crystal & space group & measured & functional & remark & result \\
\hline
Tl$_{2}$FeCl$_{5}$ & P4/mmm, no. 123 & - & r²SCAN+U+rVV10 & - & site magnetic moment (max.) 4.00 Bohr magnetons; magnetic polarization J 0.00 T; lowest energy among non-FM spin configurations, referenced to FM -120 meV per magnetic atom \\
Sr3Fe2O7 & I4/mmm & ordered moment 3.58 μB (for Fe, give or take 0.11, the in-plane moment of an elliptical helix, smaller along c, at 10 K, by neutron diffraction, on a single crystal) & r2SCAN meta-GGA & the magnetic order is undecided & site magnetic moment (max.) 3.17 Bohr magnetons; magnetic polarization J 0.00 T; magnitude of the spin polarisation P at the Fermi energy 0.0 %; lowest energy among non-FM spin configurations, referenced to FM -1 meV per magnetic atom \\
TlMnO3 & Pnma & - & r2SCAN meta-GGA & - & site magnetic moment (max.) 3.34 Bohr magnetons; magnetic polarization J 0.81 T; magnitude of the spin polarisation P at the Fermi energy 71 %; lowest energy among non-FM spin configurations, referenced to FM 20.6 meV per magnetic atom \\
Yb2TiS4 & Cmmm & - & r2SCAN meta-GGA & - & site magnetic moment (max.) 0.52 Bohr magnetons; magnetic polarization J 0.00 T; magnitude of the spin polarisation P at the Fermi energy 99 % \\